Benchmark for C10H12S4 (P-1)

Volume: measured: 11.24 Å³/atom (293 K, diffraction); 11.13 Å³/atom (120 K, diffraction) | calculated: r2SCAN+rVV10 10.39 Å³/atom